Simulation summary

PBEsol+DMFT at 600 K predicts that CrNb6O4 (I4mm) (double counting: following, bands: pbesol, kelvin: 600) has a magnetic-ion contribution to the states at the poorer edge of the DMFT gap (0 if there is no gap or a wide band sets it) of 0.00 %.

r2SCAN+U gives Mn₂PbCaO₆ (No. 26) an elastic shear modulus of 81 GPa and a Young's modulus of elasticity of 209 GPa.

DD-r2SCANH with spin-orbit coupling gives TlGaSe2 (C2/c) a DD-r²SCANH Eg(min. direct) − Eg(fundamental) of 0.19 eV.

r²SCAN gives La₂Ca₂O₅ (No. 139) a net magnetic moment μ of 0.00 μB/atom.

r2SCAN+DMFT at 600 K with a fixed double counting gives Be₂Fe₃Gd (No. 191) (double counting: fixed, bands: r2scan, kelvin: 600) a magnetic-ion contribution to the states at the poorer edge of the DMFT gap (0 if there is no gap or a wide band sets it) of 0.00 %.

In the lab, CuCo2O4 (spinel, Fd-3m) shows an optical gap of 1.38 eV (powder, direct transition, 32 nm crystallites, diffuse reflectance). r2SCANh predicts that CuCo2O4 (I41/amd) has a r2SCANh band gap of 1.84 eV.

r²SCAN gives Co₆W₆Si (No. 166) an elastic shear modulus of 185 GPa and a Young's modulus of elasticity of 465 GPa.

PBEsol gives Al₂CuB₂ (No. 127) a net magnetic moment μ of 0.00 μB/atom.

r2SCAN+U gives Sc₂FeCuO₆ (No. 59) a maximum local magnetic moment of 3.91 Bohr magnetons, a volume magnetization μ0M of 0.00 T and an energy of the lowest non-ferromagnetic order relative to the ferromagnetic state of -119.1 meV per magnetic atom.

r2SCAN+rVV10 predicts that BiTa₇P (No. 12) has a ρ_calc of 14.79 g/cm3, an energy above the convex hull of competing phases of 36 meV atom⁻¹, a cohesive energy (E_coh) of 7.43 eV/atom and a D(EF) of 0.68 per eV per atom.

r2SCAN+rVV10 predicts that the (100) surface of CaPbMgSnTe4 (Pmmm) has a surface formation energy of 0.37 J m⁻².

HSE06 predicts that lithium manganate(V) (No. 31) has a theoretical minimum direct energy gap of 4.01 eV, a ρ_calc of 2.80 g/cm3 and an energy above the convex hull of competing phases of 45 meV atom⁻¹.

r²SCAN predicts that Sn₂NbTi (No. 25) has a ΔEf of -0.24 eV/atom.

r²SCAN gives Ba2Al2Te5 (Aea2) a ρ_calc of 4.67 g/cm3, an energy above the convex hull of competing phases of 59 meV atom⁻¹ and a cohesive energy (E_coh) of 3.77 eV/atom.

r²SCAN gives a (011)-oriented Cu₃SrBa₂O₇ surface (No. 47) a vacuum work function of 4.55 eV.

r²SCAN gives Ir₂TiBa₄O₁₂ (No. 166) (remark: the magnetic order is undecided) a net magnetic moment μ of 0.00 μB/atom.

Experiment gives Fe4NaSb12 (Im-3) a band gap of 0 eV (a metal, no gap). r²SCAN predicts that Fe₄NaSb₁₂ (No. 10) has a theoretical energy band gap of 0.00 eV.

r2SCAN+rVV10 gives Zr₅Se₈ (No. 8) a ρ_calc of 5.88 g/cm3, an energy above the convex hull of competing phases of 78 meV atom⁻¹, a cohesive energy (E_coh) of 5.46 eV/atom and a D(EF) of 0.45 per eV per atom.

HSE06, with r2SCAN's spin-orbit correction gives As4Te4ICl3 (R3m) (light: 520, lifetime: 1, gap: HSE06, bands: semilocal) a theoretical cell absorber Eg of 1.40 eV.

r²SCAN gives SnHfBaTe₅ (No. 6) a ΔEf of -0.90 eV/atom.

r²SCAN predicts that Mn₃ScSi (No. 62) has a ρ_calc of 4.98 g/cm3, an energy above the convex hull of competing phases of 40 meV atom⁻¹, a cohesive energy (E_coh) of 4.04 eV/atom and a D(EF) of 0.63 per eV per atom.

r²SCAN predicts that SnGeS₂ (No. 4) has a net magnetic moment μ of 0.00 μB/atom.

r2SCAN+rVV10 predicts that MoNi₂Se₅ (No. 13) has an atomic volume of 19.1 Å3/atom.

PBEsol predicts that AuPd₂Ni (No. 123) has a net magnetic moment μ of 0.24 μB/atom.